## NaAlAsH (space group P63mc, No. 186), in the unit cell of NaAlPH
PBEsol results
lowest Γ-point phonon frequency excluding acoustic modes (imaginary reported as negative): 65.34 cm^-1

## Ba3SrAu2O4Cl2 (space group Cm, No. 8)
r2SCAN results
avg. NN distance at the Cl site (18 neighbors): 3.755 angstrom

## AlTe (space group I4/mcm)
r2SCAN results
highest Γ-point phonon frequency of the simulation cell: 343.4 cm^-1

## Sr4Mg2Sb3As (space group Cm, No. 8)
r2SCAN results
direction-averaged hole mass mh (harmonic mean): 0.775 m_0
highest Γ-point phonon frequency of the simulation cell: 259.3 cm^-1
enthalpy of mixing ΔH_mix from the Cmc21 end members Sr2MgSb2 and Sr2MgAs2: 4.616 meV atom⁻¹

## VTi2SiC4 (space group P3m1, No. 156)
PET-OMat-S (machine-learned potential) results
remark: without LO-TO splitting
highest Γ-point phonon frequency: 751 cm^-1

## Ga9NAs8 (space group P31m, No. 157), (10-10)-plane biaxial strain: +2.4%, cell clamped out of plane
LDA results
calculated E_gap: 0.00 eV

## In2SnGeS4 (space group P2/m, No. 10)
r2SCAN results
Debye temperature from elastic constants: 264.5 K

## Ti10CdIn (space group C2/m), -3% uniaxial strain along [100]
r2SCAN results
longest Cd–X distance (X = first-shell neighbor): 3.001 angstrom
average lateral strain: 1.273 %

## half-Heusler YPdSb (space group F-43m)
HSE06 results
calculated E_gap: 0.47 eV

## Ga2AlP3 (space group I-4m2, No. 119), under biaxial strain of +1% in the (001) plane
r2SCAN results
strain energy: 1.626 meV atom⁻¹
average in-plane stress (σxx + σyy)/2 (tensile > 0): 1.410 GPa

## wurtzite cadmium sulfide (space group P63mc, No. 186), +2% [0001] uniaxial strain, lateral dimensions fixed
AM05 results
remark: doubtful
average electronic part of the relative permittivity: 6.142
n∞ (orientational average): 2.478
experiment: unstrained CdS (P63mc): refractive index 2.5 (average index); unstrained CdS (wurtzite, P63mc): electronic permittivity 5.31

## YScAl2N4 (space group C2/m, No. 12), under biaxial strain of +3% in the (001) plane
PBEsol results
strain energy: 17.85 meV atom⁻¹
average in-plane stress (σxx + σyy)/2 (tensile > 0): 8.693 GPa

## lithium orthoniobate (Li3NbO4) (space group C2/m, No. 12)
WC results
volume per atom: 9.3 Å³/atom
experiment: volume 9.48 Å³/atom (300 K, diffraction)

## NiAuTe (space group F-43m, No. 216)
r2SCAN+rVV10 results
E_form: 0.02 eV per atom

## ordered Ga0.4Al0.6As (space group R3m, No. 160), in the unit cell of Ga2Al3P5
r2SCAN results
average distance from each atom to its closest neighbor: 2.367 angstrom
avg. NN distance at the As site (4 neighbors): 2.368 angstrom

## ordered Sr0.5Ca0.5Si2 (space group P-3m1, No. 164)
r2SCAN-L results
volume per atom: 22.3 Å³/atom